crystal & space group & case & measured & method & remark & result \\
\hline
PdNi & P-3m1 & -3% biaxial strain in the (0001) plane & - & PBEsol & - & magnetic moment 0.46 μB/atom \\
ordered W0.5Mo0.5O2 & P-6m2 & - & - & PBE+D3(BJ) & - & hole mass (harmonic mean over directions) 0.494 m_e \\
BaSrTi2O6 & Pm & - & BaSrTi2O6 (alloy, Pm-3m): smallest direct gap 3.96 eV (film, optical transmittance) & TPSS & - & calculated smallest direct gap 2.361 eV \\
ordered Hf0.5Ti0.5O2 & R-3m & - & Hf0.5Ti0.5O2 (Pbcn): density 7.21 g/cm³ & r2SCAN & - & density 8.079 g/cm³; mean distance to the nearest neighbour 2.098 Å; lattice constant a 3.500 Å; lattice constant c 16.88 Å; mean distance from the Ti site to its 8 nearest neighbours 2.106 Å \\
calcite-type NiCO3 & - & biaxial ε∥ = -0.5%, (0001) plane & - & PBE & - & magnetic moment 0.00 μB/atom \\
Cs2Ag4Cl4IBr & Pm & uniaxially strained by -0.8% along [001] & - & PBEsol & - & calculated band gap 2.07 eV \\
ordered CuS0.5Se0.5 & P-6m2 & under 6 GPa pressure & - & PBE & - & density of states within about 0.4 eV of the Fermi level 0.324 states/eV per atom \\
Zn5S3SeTe & R3m & - & - & PBE & - & volume 22.6 Å³/atom \\
AgThCuS3 & Cmcm & - & - & r2SCAN & doubtful & electron effective mass 1.22 m_e \\
GaAlPSb & Pmm2 & - & - & r2SCAN+rVV10 & without LO-TO splitting & highest zone-center phonon 403 cm-1 \\
BiO2 & P42/mnm & - & BiO2 (P21/m): volume 23.80 Å³/atom (298 K, diffraction) & PBEsol & - & volume 15.4 Å³/atom \\
SrBaZr2O6 & Fm-3m & on the lattice of SrBaTi2O6 & - & PBE & - & calculated smallest direct gap 3.554 eV \\
Li2Sb2O3Te3 & R3 & - & - & MACE-MPA-0 (machine-learned potential) & without LO-TO splitting & highest zone-center phonon 439 cm-1 \\
Sr2TiSnO6 & P4/mmm & - & - & PBE & - & electron effective mass 0.40 m_e \\
SnSSe & - & sheet & - & r2SCAN & doubtful & ionization potential 6.40 eV \\
NaAgO & I4/mmm & uniaxially strained by +2% along [001], zero transverse strain & - & PBE & - & lowest optical phonon at the zone centre (negative if imaginary) 54.35 cm⁻¹; mean electronic relative permittivity 4.402; long-wavelength refractive index (mean over directions) 2.098 \\